* rock-salt AgCl [Fm-3m]: GFN1-xTB (tight binding) volume 21.7 Å³/atom; vs experimental value: volume 21.33 Å³/atom (diffraction)
* ordered Na₀.₇₅Li₀.₂₅AlO₂ [#5]: MACE-MPA-0 (machine-learned potential) volume 12.6 Å³/atom
* Li2O [Fm-3m], +3.6% biaxial strain in the (110) plane: PBE+D3 volume 8.6 Å³/atom; vs experimental value: unstrained Li2O (Fm-3m): volume 8.19 Å³/atom (diffraction)
* CsCl-type HfRu: MACE-MPA-0 (machine-learned potential) volume 17.1 Å³/atom; vs experimental value: volume 16.77 Å³/atom (diffraction)
* Pt₃NiGeSi₃ [#6], uniaxially strained by +1% along [100]: PBEsol volume 14.5 Å³/atom
* ordered Na₀.₅Li₀.₅Te [#194]: PBEsol volume 27.4 Å³/atom
* LaYBr₃Cl₃ [#174], ε_biax = +1.5% in the (0001) plane: PBE volume 28.5 Å³/atom
* Ti3Sn [Fm-3m]: PBEsol volume 17.3 Å³/atom
* Y₂SrTiO₆ [#155], external pressure of 4 GPa: MACE-MPA-0 (machine-learned potential) volume 14.7 Å³/atom
* TiCu [#38], uniaxially strained by -2% along [100]: LDA volume 13.4 Å³/atom; vs experimental value: unstrained TiCu (P4/mmm): volume 14.08 Å³/atom (diffraction)
* Zn₃S₂Se [#8], uniaxially strained by -1.6% along [100]: PBEsol volume 20.1 Å³/atom
* ordered Cd₀.₅Zn₀.₅Se [#156]: BLYP volume 27.6 Å³/atom
* HgZnSSe [R3m], at 1 GPa: PBE volume 24.6 Å³/atom
* orthorhombic SiSe₂, ε_biax = +0.75% in the (001) plane: CHGNet 0.3.0+D3(BJ) (machine-learned potential) volume 26.3 Å³/atom; vs experimental value: unstrained SiSe2 (Ibam): volume 28.25 Å³/atom (diffraction)
* InSc₂N₃ [#164]: PBE volume 12.0 Å³/atom
* Ge₂BiSbSe₅ [#160], ε_biax = -0.5% in the (0001) plane: rev-vdW-DF2 volume 26.1 Å³/atom
* ordered PtSi₀.₅Ge₀.₅ [#26]: PET-OMat-S (machine-learned potential) volume 16.1 Å³/atom
* Cd₂AsBr [#187]: PBEsol volume 24.6 Å³/atom
* ordered MoSe₁.₅Te₀.₅ [#156], uniaxially strained by -1% along [112̄0]: SevenNet-0+D3(BJ) (machine-learned potential) volume 21.2 Å³/atom
* TiV2NbO8 [C2/m], +1.6% biaxial strain in the (010) plane: PBE volume 11.0 Å³/atom
* tetragonal Pt₂Si, uniaxially strained by +2.4% along [100]: CHGNet 0.3.0 (machine-learned potential) volume 15.8 Å³/atom; vs experimental value: unstrained Pt2Si (I4/mmm): volume 15.49 Å³/atom (diffraction)
* CoRh2CuAl8 [Cmmm]: PBE volume 16.4 Å³/atom
* W₂MoS₆ [#8], ε_biax = +1.2% in the (001) plane: GFN1-xTB (tight binding) volume 17.4 Å³/atom
* cubic Rb3Bi [Fm-3m], +1.5% uniaxial strain along [111]: SCAN volume 45.6 Å³/atom
* CsCl-type TiRu: optB88-vdW volume 14.6 Å³/atom; vs experimental value: volume 14.47 Å³/atom (diffraction)
* AuIn₄ [#12]: PET-OMat-S (machine-learned potential) volume 26.2 Å³/atom
* 1T-PdTe₂, external pressure of 8 GPa: PW91 volume 22.6 Å³/atom; vs experimental value: PdTe2 (P-3m1) at ambient pressure: volume 23.90 Å³/atom (113 K, diffraction)
* ordered Zr₀.₂₅Ti₀.₇₅O₂ [#65], ε_biax = -0.8% in the (010) plane: GFN1-xTB (tight binding) volume 9.6 Å³/atom
* Nb3Ga2 [P4/mbm]: PBE volume 16.9 Å³/atom; vs experimental value: volume 16.77 Å³/atom (diffraction)
* Mg₂SiO₄ [#164], external pressure of 7.5 GPa: rigid-ion Morse (force field) volume 10.2 Å³/atom; vs experimental value: Mg2SiO4 (Pnma) at ambient pressure: volume 10.37 Å³/atom (295 K, diffraction)
* Sr₂NbTiO₆ [#123], uniaxially strained by -2% along [001]: PET-OMAD-S (machine-learned potential) volume 12.3 Å³/atom
* PdPb₂ [#140], ε_biax = +0.5% in the (001) plane: PBEsol volume 23.0 Å³/atom; vs experimental value: unstrained PdPb2 (I4/mcm): volume 22.95 Å³/atom (diffraction)